Calculated properties

ordered Al0.75Ga0.25N in Pm-3m, no. 221, biaxially strained by +2.25% in the (001) plane
functional: HSE06@PBE
theoretical band gap: 2.82 eV
experimental value: Al0.75Ga0.25N (alloy, wurtzite, P63mc): band gap = 5.25 eV (film, 300 K, deep-UV photoluminescence)

rhombohedral aluminum carbide, biaxially strained by +1.2% in the (11-20) plane
functional: SevenNet-l3i5 (machine-learned potential)
volume: 11.9 Å³ per atom
experimental value: unstrained Al4C3 (R-3m): volume = 11.42 Å³/atom (diffraction)

Al4 Bi2 P1 Sb1 in Pmm2, no. 25
functional: PBEsol
remark: doubtful: the gap is so narrow that the bands may be inverted
hole mass (harmonic mean over directions): 0.082 m_e

TiO2 (titanium dioxide) in Fm-3m, no. 225, same cell size and shape as ZrO2
functional: PBE
mean electron effective mass: 0.92 electron masses
experimental value: unstrained TiO2 (anatase, I41/amd): electron mass = 1 m_e (smallest effective mass, slightly oxygen-deficient)